SrCaSn (Pnma): calculated and measured properties

Volume. In the lab it is 35.12 Å³/atom (diffraction). Calculations give 35.36 Å³/atom with PBE, 34.01 Å³/atom with optB86b-vdW, 35.25 Å³/atom with HSE06, 35.05 Å³/atom with PET-MAD-S 1.6 (machine-learned potential), 35.34 Å³/atom with PET-OMat-S (machine-learned potential), 34.64 Å³/atom with MACE-MPA-0 (machine-learned potential), 32.4 Å³/atom with LDA, 34.89 Å³/atom with CAM-B3LYP+SOC, 34.49 Å³/atom with r2SCAN+rVV10, 32.98 Å³/atom with HSE06+D3, 35 Å³/atom with r2SCAN, 33.79 Å³/atom with PBEsol, 33.59 Å³/atom with PET-OMAD-S (machine-learned potential) and 33.73 Å³/atom with vdW-DF-C09.